With DFT (PBEsol), we obtain for zinc incorporated on the iron sublattice in tetragonal NiCoFe in No. 107 (Zn doping level: 11.1%) a lattice constant a of 2.458 Å, a lattice constant c of 10.62 Å, a mean distance from the doped site to its 12 nearest neighbours of 2.506 Å and a change in volume per atom of 0.315 %. Calculations on trigonal MoSTe in No. 156 with rev-vdW-DF2 yield a lattice constant a of 3.349 Å and a lattice constant c of 26.35 Å. Calculations on Ag substituting for Cu in Ni3Cu3Sn2 in P-6m2 (16.7% Ag) with DFT (PBEsol) yield a lattice constant a of 5.363 Å, a lattice constant c of 4.272 Å, a mean distance from the doped site to its 12 nearest neighbours of 2.694 Å and a change in volume per atom of 2.768 %. Calculations on rhombohedral ordered Mg0.5Hg0.5S in No. 160 with DFT-LDA yield a lattice constant a of 4.063 Å, a lattice constant c of 19.58 Å, a density of 5.144 g/cm³, a mean distance to the nearest neighbour of 2.452 Å and a shortest distance between two atoms of 2.426 Å. Calculations on platinum incorporated on the nickel sublattice (next to 2 Au, 6 In and 2 Ni) in monoclinic In2AuNi in No. 12 (Pt doping level: 11.1%) with DFT (PBEsol) yield a lattice constant a of 10.85 Å, a lattice constant b of 9.043 Å, a lattice constant c of 5.455 Å, a mean distance from the doped site to its 10 nearest neighbours of 2.768 Å and a change in volume per atom of 0.977 %. Calculations on Cd3ZnTe4 in P3m1 with DFT (PBE) yield a lattice constant a of 4.593 Å and a lattice constant c of 15.14 Å. Calculations on a substitutional gallium impurity (site 1 of 2) in 4H-germanium (sublattice concentration 1/32) with DFT (PBEsol) yield a lattice constant a of 4.008 Å, a lattice constant c of 13.18 Å, a mean distance from the doped site to its 4 nearest neighbours of 2.433 Å and a change in volume per atom of -0.391 %. Calculations on Ba2LaNbO6 in C2/m with DFT (PBE) yield a lattice constant a of 10.58 Å, a lattice constant b of 6.128 Å, a lattice constant c of 6.195 Å and a β of the conventional cell of 125.1 °. Calculations on antimony incorporated on the tungsten sublattice (site 1 of 3) in monoclinic MoW3Se7Te in No. 8 (sublattice concentration 1/6) with rVV10 yield a lattice constant a of 27.71 Å, a lattice constant b of 3.410 Å, a lattice constant c of 5.984 Å, a mean distance from the doped site to its 6 nearest neighbours of 2.827 Å and a change in volume per atom of 4.224 %. Calculations on orthorhombic Co2FeMn in No. 44 with DFT (PBEsol) yield a lattice constant a of 2.801 Å, a lattice constant b of 3.962 Å, a lattice constant c of 8.038 Å, a density of 8.512 g/cm³, a mean distance to the nearest neighbour of 2.422 Å and a shortest distance between two atoms of 2.418 Å. When V2H (C2/m) is measured, a = 4.457, b = 3.002, c = 4.476 Å (powder, 300 K, on the paper's own axes). Calculations on monoclinic divanadium hydride in No. 12 with DFT (PBE) yield a lattice constant a of 4.433 Å, a lattice constant b of 2.954 Å and a lattice constant c of 4.453 Å. With r2SCAN meta-GGA, we obtain for phosphorus incorporated on the silicon sublattice (next to 4 Si) in trigonal SnGeSi4 in No. 156 (sublattice concentration 1/16) a lattice constant a of 4.014 Å, a lattice constant c of 9.751 Å, a mean distance from the doped site to its 4 nearest neighbours of 2.395 Å and a change in volume per atom of -0.535 %. With DFT (PBEsol), we obtain for hydrogen incorporated on the carbon sublattice (site 5 of 5) in trigonal C5Si7 in No. 156 (H doping level: 5%) (remark: doubtful: the cells may differ in a second way, such as a distortion that only some of them made, so their differences needn't come from the stated change) a lattice constant a of 3.075 Å, a lattice constant c of 17.07 Å and a change in volume per atom of -0.148 %. In experiments on Cu2SrO3 (Cmmm), a = 3.93 Å (290 K, powder X-ray diffraction, on the paper's own axes). With r2SCAN meta-GGA, we obtain for orthorhombic Cu2SrO3 in No. 65 a lattice constant a of 3.927 Å, a lattice constant b of 11.48 Å and a lattice constant c of 3.512 Å. With DFT (PBE), we obtain for rhombohedral Al2In2AuCo in No. 166 a lattice constant a of 4.214 Å, a lattice constant c of 23.44 Å, a density of 7.457 g/cm³, a mean distance to the nearest neighbour of 2.554 Å and a shortest distance between two atoms of 2.496 Å. Measurements on unstrained BN (wurtzite (B4), P63mc) find a = 2.55, c = 4.215 Å (X-ray powder diffraction). With DFT (PBE), we obtain for w-boron nitride in No. 186 ((0001) biaxial strain, ε_∥ = +2.4%) a lattice constant a of 2.614 Å and a lattice constant c of 4.214 Å. With r2SCAN meta-GGA, we obtain for gallium incorporated on the indium sublattice in trigonal InScYN3 in No. 156 (sublattice concentration 1/4) a lattice constant a of 3.320 Å, a lattice constant c of 7.954 Å, a mean distance from the doped site to its 6 nearest neighbours of 2.269 Å and a change in volume per atom of -1.971 %. With DFT (PBE), we obtain for a 2D slab of Ta2PtS2Se4 a lattice constant a of 3.353 Å, a lattice constant b of 9.529 Å, a mean distance to the nearest neighbour of 2.487 Å, a height between the outermost atoms of 3.731 Å and a mean distance from Pt to its 4 nearest neighbours of 2.444 Å. Calculations on In4GaP5 in Cm with r2SCAN meta-GGA yield a lattice constant a of 7.124 Å, a lattice constant b of 4.113 Å and a lattice constant c of 17.00 Å. With DFT (PBEsol), we obtain for germanium incorporated on the silicon sublattice in cubic NiCoSi in No. 216 (sublattice concentration 1/8) a lattice constant a of 5.303 Å, a mean distance from the doped site to its 4 nearest neighbours of 2.334 Å and a change in volume per atom of 0.814 %. With DFT (PBEsol), we obtain for hexagonal Zn2CdSe3 in No. 186 a lattice constant a of 4.070 Å, a lattice constant c of 20.23 Å, a density of 5.493 g/cm³, a mean distance to the nearest neighbour of 2.470 Å and a shortest distance between two atoms of 2.435 Å. Calculations on orthorhombic VNbN2 in No. 25 with r2SCAN meta-GGA yield a lattice constant a of 2.769 Å, a lattice constant b of 2.860 Å and a lattice constant c of 4.923 Å. Calculations on a substitutional lead impurity in body-centered cubic molybdenum (sublattice concentration 1/32) with r2SCAN meta-GGA yield a lattice constant a of 3.168 Å, a mean distance from the doped site to its 8 nearest neighbours of 2.838 Å and a change in volume per atom of 1.299 %. In the lab, MgTiO3 (R-3) shows a = 5.07, c = 13.95 Å (geikielite). With DFT (PBE), we obtain for geikielite (magnesium titanium trioxide) in No. 148 a lattice constant a of 5.096 Å and a lattice constant c of 14.03 Å.